DFT results

| crystal | symmetry | system | lab value | functional | remark | result |
|---|---|---|---|---|---|---|
| cubic BAs | F-43m | - | smallest direct gap = 4.12 eV (298 K, ellipsometry) | PBE0@PBE | - | calculated smallest direct gap 4.734 eV |
| PtTa4C4Sn | P3m1 | - | - | AM05 | doubtful: it includes the strain energy of another functional's geometry | energy of formation 0.16 eV per atom |
| S3Se5W4 | P3m1, trigonal | P3m1 ordered phase, 25% dissimilar pairs | - | GFN1-xTB (tight binding) | - | energy relative to the P3m1 order with 30% unlike pairs -4.072 meV/atom |
| Tl6TaNbO8 (thallium tantalum niobium oxide) | Amm2, orthorhombic | - | - | RPBE | - | energy of formation -1.62 eV per atom |
| O8Si3Ti | C2, monoclinic | - | - | SevenNet-0 (machine-learned potential) | - | volume 18.1 Å³ per atom |
| AgTe (silver telluride) | Pnma, orthorhombic | - | - | MACE-MPA-0 (machine-learned potential) | - | energy of formation -0.07 eV per atom |
| Ca2FeMoSb4 | P-4m2 | at 6 GPa | - | DFT-r2SCAN | - | density of states within about 0.2 eV of the Fermi level 0.444 states/eV per atom; spin polarisation near the Fermi level -3.46 %; largest spin moment on one atom 2.682 μB |
| CGe2Pb3 | Cm, monoclinic | - | - | DFT-r2SCAN | - | energy of formation 0.71 eV per atom |
| 2H-AgCoO2 | P63/mmc, hexagonal | - | - | DFT-HSE06 | doubtful: the step to a band edge, which was taken from another method's bands, may not hold here | calculated smallest direct gap 3.087 eV |
| WSe2 (tungsten selenide) | - | 2D form, +4% equibiaxial in-plane strain | - | GFN1-xTB (tight binding) | - | energy relative to the unstrained cell 35.78 meV/atom; mean in-plane stress, positive in tension 4.254 N/m |
| InCrO3 (indium chromium oxide) | R3c, rhombohedral | - | InCrO3 (Pnma): ordered moment = 2.5 μB (for Cr, 1.5 K, neutron powder diffraction) | DFT-PBEsol | - | largest spin moment on one atom 2.703 μB |
| CeB3C3 | R3m | - | - | DFT-r2SCAN | doubtful | density of states within about 0.2 eV of the Fermi level 0.268 states/eV per atom; spin polarisation near the Fermi level 39.73 %; largest spin moment on one atom 0.630 μB |